First-principles data

Mg2MnO3 (magnesium manganese oxide) (space group P2/c, #13) (transition: Néel) was studied in r2SCAN+U fit to orders, where its Weiss constant from a fit to ordered spin states equals -279 K.
Within r2SCAN fit to orders, RbNaMn2P2 (rubidium sodium manganese phosphide) (space group P4/nmm, #129) (transition: Néel) is found to have a Weiss constant from a fit to ordered spin states of -2458 K.
Experiment gives LiNiO2 (R-3m) a Curie-Weiss temperature of 29 K (with a little nickel in lithium's place, from the magnetic susceptibility, on a powder). lithium nickel dioxide (space group P-1, #2) was studied in r2SCAN+U+rVV10 fit to orders, where its Weiss constant from a fit to ordered spin states equals 365 K.
RbCoO2 (rubidium cobalt oxide) (space group I-42d, #122) (transition: Néel) was studied in r2SCAN+U fit to orders, where its Weiss constant from a fit to ordered spin states equals -1448 K, its width of the magnon spectrum from mapping the energies of magnetic orders onto a spin model equals 150 meV and its magnon velocity from energy mapping equals 47.4 km s⁻¹.
FeCr(BO3)2 (space group R-3, #148) (transition: Curie) was studied in r2SCAN+U fit to orders, where its Weiss constant from a fit to ordered spin states equals -213 K, its width of the magnon spectrum from mapping the energies of magnetic orders onto a spin model equals 40 meV and its Dsw (energy-mapping method) equals 260 meV Å².
Within r2SCAN+U fit to orders, Cs4NiO5 (cesium nickel oxide) (space group P-1, #2) (transition: Curie) is found to have a Weiss constant from a fit to ordered spin states of 13 K.
Within r2SCAN+U fit to orders, Rb2CrF4 (rubidium chromium fluoride) (space group Cmce, #64) (transition: Curie) is found to have a Weiss constant from a fit to ordered spin states of 124 K and a width of the magnon spectrum from mapping the energies of magnetic orders onto a spin model of 32 meV.
Li2Mn9O16 (lithium manganese oxide) (space group P-4, #81) (transition: Curie) was studied in r2SCAN+U fit to orders, where its Weiss constant from a fit to ordered spin states equals -3 K.
Experiment gives FeO(OH) (β, I4/m) a Curie-Weiss temperature of -640 K. Within r2SCAN+U fit to orders, α-iron(III) oxide-hydroxide (transition: Néel) is found to have a Weiss constant from a fit to ordered spin states of -751 K, a width of the magnon spectrum from mapping the energies of magnetic orders onto a spin model of 67 meV and a magnon velocity from energy mapping of 22.6 km s⁻¹.
Within r2SCAN+rVV10 fit to orders, LiFeSiO4 (space group I-4) (transition: Néel) is found to have a Weiss constant from a fit to ordered spin states of -13 K, a width of the magnon spectrum from mapping the energies of magnetic orders onto a spin model of 1 meV and a magnon velocity from energy mapping of 0.6 km s⁻¹.
In the lab, KCoF3 (Pm-3m) shows a Curie-Weiss temperature of -125 K. cubic potassium trifluorocobaltate(II) (transition: Néel) was studied in r2SCAN+U fit to orders, where its Weiss constant from a fit to ordered spin states equals -207 K, its width of the magnon spectrum from mapping the energies of magnetic orders onto a spin model equals 33 meV and its magnon velocity from energy mapping equals 11.8 km s⁻¹.
CsMnFeTe3 (cesium manganese iron telluride) (space group C2/m, #12) (transition: Néel) was studied in r2SCAN+rVV10 fit to orders, where its Weiss constant from a fit to ordered spin states equals -1561 K.
Within r2SCAN+rVV10 fit to orders, CsFeSe2 (space group C2/c) (transition: Néel) is found to have a Weiss constant from a fit to ordered spin states of -2538 K.
In experiments on LaFeO3 (Pnma), the Curie-Weiss temperature is -2000 K (very approximate, Curie-Weiss law poorly obeyed). Within r2SCAN+U fit to orders, lanthanum iron oxide perovskite (space group Pnma, #62) (transition: Néel) is found to have a Weiss constant from a fit to ordered spin states of -1021 K, a width of the magnon spectrum from mapping the energies of magnetic orders onto a spin model of 91 meV and a magnon velocity from energy mapping of 31.2 km s⁻¹.
Li2Co3S4 (space group C2/c) (transition: Néel) was studied in r2SCAN fit to orders, where its Weiss constant from a fit to ordered spin states equals -852 K.
Within r2SCAN+U fit to orders, Fe2O(PO4) (space group C2/c, #15) (transition: Néel) is found to have a Weiss constant from a fit to ordered spin states of 122 K.
cobaltic fluoride (space group C2/c, #15) (transition: Néel) was studied in r2SCAN+U fit to orders, where its Weiss constant from a fit to ordered spin states equals -563 K, its width of the magnon spectrum from mapping the energies of magnetic orders onto a spin model equals 69 meV and its magnon velocity from energy mapping equals 22.7 km s⁻¹.
Within r2SCAN+U fit to orders, CoVF8 (cobalt vanadium fluoride) (space group P2_1, #4) (transition: Néel) is found to have a Weiss constant from a fit to ordered spin states of -429 K, a width of the magnon spectrum from mapping the energies of magnetic orders onto a spin model of 51 meV and a magnon velocity from energy mapping of 19.9 km s⁻¹.
Within r2SCAN+U fit to orders, BaFe2(AsO4)2 (space group P1, #1) (transition: Néel) is found to have a Weiss constant from a fit to ordered spin states of 64 K, a width of the magnon spectrum from mapping the energies of magnetic orders onto a spin model of 24 meV and a magnon velocity from energy mapping of 1.8 km s⁻¹.
MgCoO2 (space group Fd-3m) (transition: Curie) was studied in r2SCAN+U fit to orders, where its Weiss constant from a fit to ordered spin states equals 16 K.
K2FeAuF6 (potassium iron gold fluoride) (space group Fm-3m, #225) (transition: Néel) was studied in r2SCAN+U fit to orders, where its Weiss constant from a fit to ordered spin states equals -114 K, its width of the magnon spectrum from mapping the energies of magnetic orders onto a spin model equals 10 meV and its magnon velocity from energy mapping equals 6.4 km s⁻¹.
Within r2SCAN+U fit to orders, Cr4Sb3AsO16 (space group Fmmm, #69) (transition: Néel) is found to have a Weiss constant from a fit to ordered spin states of -35 K.
MnPt3O6 (manganese platinum oxide) (space group Cmmm, #65) (transition: Néel) was studied in r2SCAN+U fit to orders, where its Weiss constant from a fit to ordered spin states equals -54 K, its width of the magnon spectrum from mapping the energies of magnetic orders onto a spin model equals 5 meV and its magnon velocity from energy mapping equals 2.0 km s⁻¹.
When RbCrF3 (phase not stated) is measured, the Curie-Weiss temperature is 0 K (fitted 60-570 K). Within r2SCAN+U fit to orders, RbCrF3 (space group P3121) (transition: Curie) is found to have a Weiss constant from a fit to ordered spin states of 135 K, a width of the magnon spectrum from mapping the energies of magnetic orders onto a spin model of 33 meV and a Dsw (energy-mapping method) of 34 meV Å².